First-principles data

triclinic ordered Mg₀.₃₇₅Cd₀.₆₂₅Sb (P1) by HSE06 -> calculated E_g (direct) 1.03 eV
orthorhombic KLi₂As (Pmmn) by HSE06 -> calculated band-gap energy 1.4 eV
Ge2N3H (P-3) by r2SCAN -> magnetic moment 0.0 μB/atom
monoclinic Na₂AgCu₃O₆ (C2/m) by r2SCAN+U -> max. atomic moment 0.35 Bohr magnetons, saturation magnetisation μ_0M_s 0.00 T, abs(P(E_F)) 97 %, FM stabilisation energy against the most favourable competing order -10 meV per magnetic atom
monoclinic LaAgSe₂ (P2₁/c), gap: G0W0, wavelength: 248, period: 100, width: 30, height: 150 by Meep, on r2SCAN with the gap of G₀W₀@r2SCAN -> WGP extinction ratio at 248 nm 43.6 dB, wire-grid polarizer transmittance at 248 nm 42 %
hexagonal NiGa (P6/mmm) by PBEsol -> shear elastic modulus 80 GPa, tensile modulus 204 GPa
orthorhombic MoO₃ (molybdenum trioxide) (Pmc2₁) by r2SCAN (remark: without LO-TO splitting) -> highest Γ-point phonon frequency 1025 cm^-1; vs measured: MoO3 (orthorhombic alpha, Pnma): highest zone-centre phonon = 994 cm⁻¹ (powder, micro-Raman)
InAlSb2 (I-42d), temperature: 300, bands: hse06, carriers: holes, doping: 19 by phonons at Γ and the response to a field (r2SCAN+rVV10) -> static dielectric constant ε_s (AMSET input) 13.8, effective energy of the polar optical phonons 24 meV